Compound	Space group	System	expt.	Functional	Remark	Result
Cu3Au-type MnZn₃	-	-	MnZn3 (α): ordered moment = 2.5 μB (for Mn, neutron diffraction)	optB86b-vdW	not the ground state	density of states N(E) averaged over approximately EF ± 0.2 eV 0.592 states/eV per atom; avg. Fermi velocity vF 4.691 10⁵ m/s; spin polarization near EF -26.20 %; largest on-site spin moment 2.780 μB
In	P6₃/mmc, no. 194	(0001) surface plane, 5.5 Å slab	-	PBEsol	-	density of states N(E) averaged over approximately EF ± 0.2 eV 0.732 states/eV per atom
orthorhombic RuB₂	-	(100) surface plane, 4.3 Å slab	-	LDA	doubtful	density of states N(E) averaged over approximately EF ± 0.2 eV 0.464 states/eV per atom
TiSSe	P6₃mc, no. 186	2D slab, layer number N = 1	-	LDA	-	density of states N(E) averaged over approximately EF ± 0.2 eV 0.278 states/eV per atom
Y2PtZn	P4/mmm	-	-	PBEsol	-	density of states N(E) averaged over approximately EF ± 0.2 eV 0.594 states/eV per atom; avg. Fermi velocity vF 4.559 10⁵ m/s
CuInSTe	R3m, no. 160	-	-	rSCAN	-	density of states N(E) averaged over approximately EF ± 0.2 eV 0.235 states/eV per atom; avg. Fermi velocity vF 3.592 10⁵ m/s
CsCl-type FeCo	-	-	ordered moment = 2.9 μB (for Fe, ordered alloy, neutron diffraction and magnetometer)	PBE	-	density of states N(E) averaged over approximately EF ± 0.2 eV 0.678 states/eV per atom; avg. Fermi velocity vF 4.016 10⁵ m/s; spin polarization near EF -55.82 %; largest on-site spin moment 2.850 μB
VS₂	P3̄m1, no. 164	-	-	PBE+D3(BJ)	-	density of states N(E) averaged over approximately EF ± 0.2 eV 0.686 states/eV per atom; avg. Fermi velocity vF 3.404 10⁵ m/s
TiS	P-6m2	(11-20) surface, 11.3 Å film	-	WC	-	density of states N(E) averaged over approximately EF ± 0.2 eV 0.820 states/eV per atom
Ca₃Cu₂O₄Cl₂	I4/mmm, no. 139	(101) surface plane, 7.6 Å slab	-	PBEsol	-	density of states N(E) averaged over approximately EF ± 0.2 eV 0.436 states/eV per atom
Ga₂NAs	P3m1, no. 156	-	-	rSCAN	-	density of states N(E) averaged over approximately EF ± 0.2 eV 0.115 states/eV per atom
NbNiAl₂	I4̄m2, no. 119	(100) surface plane, 7.5 Å slab	-	r2SCAN	-	density of states N(E) averaged over approximately EF ± 0.2 eV 0.826 states/eV per atom
Au₆Cu	R3̄m, no. 166	(112̄0) surface plane, 4.4 Å slab	-	PBE	doubtful	density of states N(E) averaged over approximately EF ± 0.2 eV 0.309 states/eV per atom
TiC	-	(001) surface slab, ≈9 Å thick, Ti → Zr substitution at the outermost Ti sites	-	WC	-	density of states N(E) averaged over approximately EF ± 0.2 eV 0.210 states/eV per atom
TaSTe	R3m	sheet, 1 layer	-	r2SCAN+rVV10	-	density of states N(E) averaged over approximately EF ± 0.2 eV 0.948 states/eV per atom
Hf4N3	R3m	(11-20) surface, 6.4 Å film	-	PBE	-	density of states N(E) averaged over approximately EF ± 0.2 eV 0.611 states/eV per atom
AuCuSnBi	P3m1	-	-	PBE	-	density of states N(E) averaged over approximately EF ± 0.2 eV 0.452 states/eV per atom
Li2PdAl	F-43m	(110) surface, 10.8 Å film	-	r2SCAN	doubtful	density of states N(E) averaged over approximately EF ± 0.2 eV 0.364 states/eV per atom
La	-	(0001) surface slab, thickness ≈ 9 Å	-	r2SCAN	-	density of states N(E) averaged over approximately EF ± 0.2 eV 1.940 states/eV per atom
Sn2CuO3	P4/nmm	sheet, 1 layer	-	LDA	-	density of states N(E) averaged over approximately EF ± 0.2 eV 0.198 states/eV per atom
Nb	Im-3m	(111) surface, 6.6 Å film	-	optB88-vdW	-	density of states N(E) averaged over approximately EF ± 0.2 eV 1.001 states/eV per atom
NiRu	P4/mmm, no. 123	-	-	r2SCAN+rVV10	-	density of states N(E) averaged over approximately EF ± 0.2 eV 1.192 states/eV per atom; avg. Fermi velocity vF 4.239 10⁵ m/s
NbSe₂	P6₃/mmc, no. 194	2D slab, layer number N = 1	-	PBE+D3(BJ)	-	density of states N(E) averaged over approximately EF ± 0.2 eV 0.887 states/eV per atom
Th₂Al	-	(101) surface slab, thickness ≈ 11 Å	-	optB86b-vdW	-	density of states N(E) averaged over approximately EF ± 0.2 eV 1.269 states/eV per atom
hcp Pd	-	(101̄0) surface plane, 4.8 Å slab	-	BLYP	-	density of states N(E) averaged over approximately EF ± 0.2 eV 2.065 states/eV per atom
Ni₂Cu	P3̄m1, no. 164	(112̄0) surface plane, 5.0 Å slab	-	LDA	-	density of states N(E) averaged over approximately EF ± 0.2 eV 1.838 states/eV per atom; spin polarization near EF -79.54 %; largest on-site spin moment 0.635 μB
NiCu2Al3	P-3m1	(10-10) surface, 10.7 Å film	-	optB86b-vdW	-	density of states N(E) averaged over approximately EF ± 0.2 eV 0.292 states/eV per atom
VAsBr	P3m1	sheet, 2 layers	-	LDA (VWN)	-	density of states N(E) averaged over approximately EF ± 0.2 eV 1.029 states/eV per atom; largest on-site spin moment 0.000 μB
CsCl-type LiAg	Pm-3m	-	-	r2SCAN+D3(BJ)	-	density of states N(E) averaged over approximately EF ± 0.2 eV 0.278 states/eV per atom; avg. Fermi velocity vF 10.76 10⁵ m/s
Ti₂CN	C2/m, no. 12	(010) surface plane, 7.5 Å slab	-	r2SCAN	-	density of states N(E) averaged over approximately EF ± 0.2 eV 0.342 states/eV per atom
L12 Fe₃Ge	-	-	ordered moment = 2.2 μB (for Fe, magnetization and Mossbauer spectroscopy)	PBE	-	density of states N(E) averaged over approximately EF ± 0.2 eV 0.708 states/eV per atom; avg. Fermi velocity vF 2.489 10⁵ m/s; spin polarization near EF -61.66 %; largest on-site spin moment 2.139 μB
Ag₂CuAl	Cm, no. 8	(010) surface plane, 7.4 Å slab	-	PBEsol	-	density of states N(E) averaged over approximately EF ± 0.2 eV 0.353 states/eV per atom